DFT results

At the BLYP level, Ca1 O6 P1 Pd1 (space group #149) shows an E_f of -1.66 eV/atom. At the r2SCAN level, Ir1 Li1 Sn2 (space group #63) shows an E_f of -0.36 eV/atom. At the SevenNet-0 (machine-learned potential) level, I2 Pb3 Se1 Te1 (space group #8) shows an E_f of -0.64 eV/atom. At the HSE06 level, Ag2HgSbTe4 (space group I-42m) (remark: doubtful: it includes the strain energy of another functional's geometry) shows an E_f of -0.11 eV/atom. According to PBEsol, Ag1 As2 Te2 Y3 (space group #115) (remark: doubtful: it relaxed to a cell whose proportions differ from the given one's by over 8%) has an E_f of -0.87 eV/atom. At the PET-OMat-S (machine-learned potential) level, Cu1 Pb1 Sc1 (space group #186) shows an E_f of -0.29 eV/atom. At the BEEF-vdW level, Co4 Fe3 Ga1 (space group #123) (remark: doubtful: it includes the strain energy of another functional's geometry) shows an E_f of -0.13 eV/atom. At the r2SCAN level, FeCo2Al (space group P4/mmm) shows an E_f of -0.39 eV/atom. In experiments on FeCo2Al (alloy, Pm-3m), the formation enthalpy is -90 kJ/mol, or -0.2332 eV/atom (298 K, high-temperature direct synthesis calorimetry). According to MACE-MPA-0 (machine-learned potential), Al4 Cu2 Fe1 (space group #166) has an E_f of -0.29 eV/atom. According to r2SCAN, Al2 C2 Nb1 Zr3 (space group #187) has an E_f of -0.73 eV/atom. At the HSE06 level, Au1 Hf1 Ni4 (space group #216) (remark: doubtful: it includes the strain energy of another functional's geometry) shows an E_f of -0.37 eV/atom. According to PBEsol, Co4 Ir1 Ti1 (space group #216) has an E_f of -0.23 eV/atom. At the PBEsol level, C3 Hf5 Si1 Ta1 (space group #156) shows an E_f of -0.57 eV/atom. At the LDA level, BaMg2La (space group Fm-3m) shows an E_f of -0.01 eV/atom. According to LDA, C6 Cl2 N2 S4 (space group #14) (remark: doubtful: it includes the strain energy of another functional's geometry) has an E_f of 0.06 eV/atom. At the MS1 level, Mo3WTi2C6 (space group P-3m1) (remark: doubtful: it includes the strain energy of another functional's geometry) shows an E_f of -0.15 eV/atom.